DFT results

crystal, symmetry, theory, calculated smallest direct gap [eV], expt.
WMoSe4, Pmmn, HSE06+D3(BJ)-ATM, 1.598, "WMoSe4 (alloy, P63/mmc): smallest direct gap = 1.56 eV (optical absorption at room temperature)"